Simulation summary

- α-yttrium dicarbide: r²SCAN+rVV10 B_0 123 GPa
- Ca3MoO6 (R-3): GGA-PBEsol shear modulus of elasticity 50 GPa, E-modulus 131 GPa
- NbS2I2 (C2/m, No. 12): HSE06 calculated bandgap energy 2.2 eV
- Ir3Mg2Te6 (P-31m, No. 162): GGA-PBEsol magnetic moment per atom 0.0 μB/atom
- SrCaMgTeO6 (Pc), (100) surface: r²SCAN specific surface energy 1.4 J/m2
- Zr7Sr16SbO32 (P-1, No. 2): r²SCAN0 ρ_calc 5.20 g/cm3
- iridium monosilicide (P213, No. 198): r²SCAN volume per atom 13 Å3/atom; vs measured: IrSi (Pnma): volume 13.99 Å³/atom (diffraction)
- Ga3Mg6Li2NaTe12 (I-42m, No. 121): r²SCAN+rVV10 magnetic moment per atom 0.0 μB/atom
- PdV3 (P4/nmm, No. 129): r²SCAN shear modulus of elasticity 55 GPa, E-modulus 148 GPa
- calcium dioxide (C2/c, No. 15): r²SCAN+rVV10 heat of formation -2.2 eV atom⁻¹; vs measured: CaO2 (I4/mmm): formation enthalpy -157.5 kcal/mol
- IrY2O6 (P21/c, No. 14): r²SCAN B_0 68 GPa
- Cd5Hg5GdLiTe6Se6 (P1, No. 1): r²SCAN+rVV10 (remark: the magnetic order is undecided) maximum atomic magnetic moment μ_max 7.01 Bohr magnetons, spontaneous magnetization 0.11 T, energetic preference for ferromagnetism over the lowest-lying alternative ordering 0.0 meV per magnetic atom
- Sc2MnCo3 (R-3m): r²SCAN volume per atom 14 Å3/atom
- Bi2TeS2 (Pnma): r²SCAN+D4 ρ_calc 7.11 g/cm3, energy above the lowest-energy combination of other phases 50 meV atom⁻¹
- CuMg4O5 (P1): r²SCAN+U volume per atom 9 Å3/atom
- Zr3Sc7K3S15(001) (Cm, No. 8): r²SCAN specific surface energy 0.4 J/m2